Computed values

Q: What does rVV10 give for C₅₄H₅₈Ge₂ (space group P1̄, No. 2) (remark: doubtful)?
A: The orientationally averaged effective hole mass (harmonic average) is 1.597 m0.

Q: What does BLYP give for LaMn2Si2C (space group P4/mmm) (no spin)?
A: The cell volume per atom is 14.8 Å3/atom.

Q: What does r2SCAN meta-GGA give for Au2 Ge1 La1 Sb1 (space group P4/nmm, No. 129) (in the LaPd₂GeSb lattice)?
A: The average nearest-neighbor distance is 2.733 Å and the mean radius of the first coordination shell around the gold site is 2.606 Å.

Q: What does r2SCAN meta-GGA give for LiNbIrAl (space group P-42m) (-1.6% biaxial strain in the (100) plane)?
A: The c-axis length is 5.975 Å, the D_calc is 9.111 g/cm^3, the average nearest-neighbor distance is 2.607 Å, the minimum first-shell coordination distance d_min of Al is 2.590 Å, the distance from Al to its farthest first-shell neighbor is 3.172 Å and the ε_⊥ (normal to the (100) plane) is 1.713 %.

Task: estimate the GGA-PBEsol result for Ag1 Pt4 Y1 (space group F4̄3m, No. 216).
Answer: Poisson's ratio (Voigt–Reuss–Hill average) 0.316, polycrystalline P-wave velocity 4.403 km/s, v_t (polycrystal) 2.282 km/s and Debye temperature (elastic) 293.6 K

Q: What does GGA-PBEsol give for Fe1 Hf3 Ir2 (space group P4/mmm, No. 123)?
A: The spin polarization around the Fermi energy is 27.47 % and the maximum atom-resolved spin moment is 0.980 μB.

Task: estimate the vdW-DF-cx result for AgCu (space group R-3m).
Answer: theoretical band gap 0.00 eV

Task: estimate the HSE06 hybrid DFT result for As1 Cu3 Te4 (space group Pmn2₁, No. 31).
Answer: N(E) within ~0.4 eV of E_F 0.219 states/eV per atom

Task: estimate the r2SCAN+D3(BJ) result for Al2 S1 Se2 (space group P3̄m1, No. 164).
Answer: E_form -0.99 eV/atom

Q: What does r2SCAN meta-GGA give for As2 Cr1 Ga2 (space group Ibam, No. 72)?
A: The magnetic moment is 0.40 Bohr magnetons per atom.

Q: What does r2SCAN+D4 give for C1 O2 (space group P4₂/mnm, No. 136) (P42/mnm starting geometry)?
A: The cell volume per atom is 14.0 Å3/atom.
Experimentally, C1 O2 (Pa-3) has a volume of 14.82 Å³/atom (150 K, diffraction).

Q: What does r2SCAN meta-GGA give for Cd6 Mg1 S6 Se2 Zn1 (space group Fmm2, No. 42) (biaxially strained by +1.2% in the (010) plane)?
A: The cell volume per atom is 25.4 Å3/atom.

Task: estimate the PBE0-1/3 result for MgAg2SnTe4 (space group Ama2) (remark: doubtful: it includes the strain energy of another functional's geometry).
Answer: energy difference ΔE with respect to the I4̄ ordered configuration 9.255 meV/atom

Task: estimate the r2SCAN+D3(BJ) result for Ge2 Nb1 Si4 W2 (space group Fmm2, No. 42) (under uniaxial strain of -2.25% in the [010] direction).
Answer: N(E) within ~0.2 eV of E_F 0.269 states/eV per atom

Task: estimate the r2SCAN meta-GGA result for As4 Ca1 Ir4 La1 (space group P4/mmm, No. 123) (biaxially strained by +3% in the (001) plane).
Answer: unit-cell edge length a 4.165 Å, c-axis length 11.40 Å, D_calc 10.47 g/cm^3, average nearest-neighbor distance 2.643 Å, minimum first-shell coordination distance d_min of Ca 3.293 Å and distance from Ca to its farthest first-shell neighbor 3.493 Å

Task: estimate the HSE06 hybrid DFT result for Ca2 Cr3 Ni3 P6 Sr1 (space group F222, No. 22) (P = 9 GPa).
Answer: N(E) within ~0.4 eV of E_F 0.303 states/eV per atom

Q: What does r2SCAN meta-GGA give for Co3 Ni2 Ru3 (space group Immm, No. 71) (in the Fe₃Co₃Ni₂ lattice)?
A: The N(E) within ~0.2 eV of E_F is 0.993 states/eV per atom, the spin polarization around the Fermi energy is 9.93 % and the maximum atom-resolved spin moment is 2.123 μB.

Task: estimate the HSE06 hybrid DFT result for Ag1 Ga1 Ir1 Zn1 (space group F4̄3m, No. 216).
Answer: E_form -0.20 eV/atom

Q: What does GGA-PBEsol give for Gd2S3-type Sc₂O₃?
A: The Voigt–Reuss–Hill shear modulus is 81.70 GPa, the Hill-averaged Young's modulus is 214.0 GPa, the Poisson's ratio (Voigt–Reuss–Hill average) is 0.309, the polycrystalline P-wave velocity is 8.116 km/s and the v_t (polycrystal) is 4.263 km/s.
As measured, Sc2O3 (Ia-3) has a Young's modulus of 228 GPa (polycrystal, 99.8% dense, ultrasonic pulse-echo), a Poisson's ratio of 0.288 (polycrystal, 99.8% dense, ultrasonic pulse-echo), a longitudinal speed of sound of 8.803 km/s (polycrystal, 99.8% dense, ultrasonic pulse-echo) and a transverse speed of sound of 4.801 km/s (polycrystal, 99.8% dense, ultrasonic pulse-echo). As measured, Sc2O3 (cubic, Ia-3) has a shear modulus of 90 GPa (293 K).

Q: What does vdW-DF2 give for Sn3 Te4 (space group C2/m, No. 12) (remark: doubtful: it relaxed to a cell whose proportions differ from the given one's by over 8%)?
A: The cell volume per atom is 38.2 Å3/atom.

Task: estimate the r2SCAN meta-GGA result for Ba1 Br1 La1 O2 (space group I4mm, No. 107) (in the LaPbO₂Br lattice).
Answer: Voigt–Reuss–Hill shear modulus 23.07 GPa, Hill-averaged Young's modulus 60.44 GPa, C11 113.8 GPa, C12 47.73 GPa and C13 30.67 GPa

Task: estimate the EAM (force field) result for Fe3 Pd1 Pt1 (space group I4mm, No. 107).
Answer: Voigt–Reuss–Hill shear modulus 51.68 GPa, Hill-averaged Young's modulus 141.4 GPa, Poisson's ratio (Voigt–Reuss–Hill average) 0.368, polycrystalline P-wave velocity 4.441 km/s, v_t (polycrystal) 2.029 km/s and Debye temperature (elastic) 294.1 K

Q: What does GGA-PBEsol give for Ca2 In1 (space group Cmc2₁, No. 36)?
A: The ΔE (vs. P6̄2m phase) is 98.71 meV/atom.

Task: estimate the HSE06 hybrid DFT result for Co4 Mg1 S8 Zn1 (space group F4̄3m, No. 216) ((111) in-plane biaxial strain of -3%, no out-of-plane cell relaxation).
Answer: theoretical band gap 1.55 eV

Task: estimate the HSE06+D3 result for CHN₅O₃ (space group Cc, No. 9) (under uniaxial strain of -0.8% in the [001] direction).
Answer: theoretical band gap 4.85 eV

Task: estimate the GGA-PBEsol result for Ag1 As1 Li2 S3 Se1 (space group Cm, No. 8).
Answer: median optical transition energy E_med 4.409 eV

Q: What does r2SCAN meta-GGA give for C2 Se1 Sn1 Zr4 (space group P6̄m2, No. 187)?
A: The N(E) within ~0.2 eV of E_F is 0.343 states/eV per atom.

Q: What does HSE06 hybrid DFT give for Ag1 Pd1 Rh1 Zr1 (space group Pmmm, No. 47) (in the ZrRhPdCu lattice)?
A: The N(E) within ~0.2 eV of E_F is 0.146 states/eV per atom.

Task: estimate the r2SCAN meta-GGA result for Ag3Zn2F7 (space group I4/mmm).
Answer: cell volume per atom 13.3 Å3/atom

Q: What does GGA-PBEsol give for Mn2Fe3Al4 (space group P-3m1)?
A: The magnetic moment is 0.71 Bohr magnetons per atom.

Q: What does GGA-PBEsol give for Cl1 Eu2 H3 (space group P3̄m1, No. 164) (biaxially strained by +1.6% in the (0001) plane)?
A: The magnetic moment is 2.33 Bohr magnetons per atom.

Q: What does DFT-LDA give for Co2NiIn3 (space group P4/mmm) (remark: doubtful: it includes the strain energy of another functional's geometry)?
A: The E_form is 0.06 eV/atom.